compound; symmetry; case; method; calculated VBM–CBM gap [eV]; measured
BFO₃Si; R3; -; HSE06 hybrid DFT; 8.25; -
Cl₃Li₁₁P₂S₉; P1; -; HSE06 hybrid DFT; 3.43; -
RhPdAg2Cd4; P4mm; -; r2SCAN+rVV10; 0.00; -
KLiS₂Zn; I4̄m2; -; GW (G₀W₀@r2SCAN); 4.43; -
ClLaTe; P4/nmm; -; HSE06 hybrid DFT; 1.20; -
Na₂O₂; Immm; -; HSE06 hybrid DFT; 3.97; -
GaV; P4/mmm; NSP calculation; r2SCAN meta-GGA; 0.00; GaV (phase not stated): band gap = 0 eV (a metal, no gap)
AlC₂NaSi; P3m1; -; HSE06 hybrid DFT; 2.51; -
BCoW; Pnma; -; DFT (PBE); 0.00; -
ZnMnCl4; P2/m; -; r2SCAN+U+rVV10; 3.85; -
AsCrCuO₅; C2/c; -; r2SCAN+rVV10; 0.83; -
BPS₄; I222; -; HSE06 hybrid DFT; 3.27; BPS4 (alloy, Ibam): band gap = 3.3 eV (UV-vis-NIR spectroscopy)